First-principles data

- D019 TiCo₃ (space group P6₃/mmc, no. 194): MACE-MPA-0 (machine-learned potential) volume per atom 11.8 Å³ per atom; vs measured: TiCo3 (Pm-3m): volume = 11.80 Å³/atom (diffraction)